Computed values

Crystal & Space group & Case & Method & Remark & Highest zone-center phonon frequency [cm-1] & lab value \\
\hline
Ga3AsP2O12 & C2, no. 5 & +1.6% biaxial strain in the (100) plane & DFT-PBEsol & without LO-TO splitting & 1155 & - \\
Ga2InP2Sb & P3m1, no. 156 & - & DFT (LDA) & without LO-TO splitting & 362 & - \\
Ta2MoCo9 & R-3m & - & EAM (force field) & without LO-TO splitting & 296 & - \\
In2Y3Al3N8 & Cm, no. 8 & - & SevenNet-0 (machine-learned potential) & without LO-TO splitting & 703 & - \\
BaZrO3 (barium zirconate) & I4/mcm, no. 140 & -1% uniaxial strain along [001] & DFT-PBEsol & without LO-TO splitting & 801 & unstrained BaZrO3 (cubic perovskite, Pm-3m): highest zone-centre phonon 516 cm⁻¹ (single crystal, infrared reflectivity with Kramers-Kronig analysis) \\
YbMg2SbBi & P3m1, no. 156 & -1.5% uniaxial strain along [0001] & SevenNet-l3i5 (machine-learned potential) & without LO-TO splitting & 211 & - \\
LuAgF4 & R-3m, no. 166 & - & SevenNet-0 (machine-learned potential) & without LO-TO splitting & 436 & - \\
hcp Ag & P63/mmc & - & EAM (force field) & without LO-TO splitting & 172 & - \\